DFT results

According to r2SCAN meta-GGA, ReCr2O6 (space group P4_2/mnm, no. 136) has a calculated gap between filled and empty bands at the mesh's k-points, which can be wider than the band gap (0 if under 0.1 eV) of 0.40 eV.
At the GLLB-SC level, M'-YTaO4 (space group P2/c) (-2.25% biaxial strain in the (001) plane, other dimensions held) shows a calculated smallest direct gap of 7.005 eV. Measurements on unstrained YTaO4 (C2/c) find an optical gap of 5.0 eV (single crystal, absorption edge from Tauc plots of polarized transmittance).
At the DFT (PBE) level, scandium orthotantalate (ScTaO4) (space group P2_1, no. 4) (+1% uniaxial strain parallel to [100]) shows a longest distance from O to its first shell of neighbours of 2.228 Å and a mean transverse strain of -0.265 %.
At the rev-vdW-DF2 level, Ge2BiSb3Se8 (space group Cm) shows a formation energy of -0.07 eV/atom.
According to DFT (PBE), Tl3TiF6 (space group Fm-3m) has a net magnetic moment of 0.08 μB/atom.
At the DFT (PBEsol) level, Cd2Zn3SeTe4 (space group R3m) shows a volume of 29.2 Å³/atom.
According to DFT (PBEsol), a two-dimensional (2D) nanosheet of InSbTe3 (remark: doubtful) has an ionization energy of 5.22 eV.
According to DFT (PBE), MgCdCu4Si2Se8 (space group Pm) (+1% biaxial strain in the (001) plane) has a hole mass (harmonic mean over directions) of 0.340 m_e.